Calculated properties

Task: estimate the r2SCAN+rVV10 result for orthorhombic Cs₂MgH₄ (#62).
Answer: average volume per atom 24.4 Å^3/atom
In the lab, it shows a volume of 23.59 Å³/atom (diffraction).

Q: What does r2SCAN+rVV10 give for rhombohedral Tl₂Pb(SeO₄)₂ (#166)?
A: The average volume per atom is 16.0 Å^3/atom.

Task: estimate the r2SCAN meta-GGA result for Li4ScF7 (F-43m).
Answer: average volume per atom 12.3 Å^3/atom

Q: What does HSE06+D3 give for LaI3 (Cmcm)?
A: The average volume per atom is 36.6 Å^3/atom.

Task: estimate the r2SCAN meta-GGA result for tetragonal SrRh₂B₂ (#139).
Answer: average volume per atom 16.0 Å^3/atom
When SrRh2B2 (Fddd) is measured, the volume is 15.02 Å³/atom (diffraction).

Task: estimate the r2SCAN meta-GGA result for pyrochlore Lu₂Ge₂O₇ (#227).
Answer: average volume per atom 10.7 Å^3/atom
Measurements on Lu2Ge2O7 (P41212) find a volume of 12.57 Å³/atom (diffraction).

Q: What does r2SCAN+rVV10 give for Cu4HgTe4 (Immm)?
A: The average volume per atom is 23.6 Å^3/atom.

Q: What does r2SCAN+rVV10 give for Ra5Ba3Te8I8 (Cm)?
A: The average volume per atom is 41.0 Å^3/atom.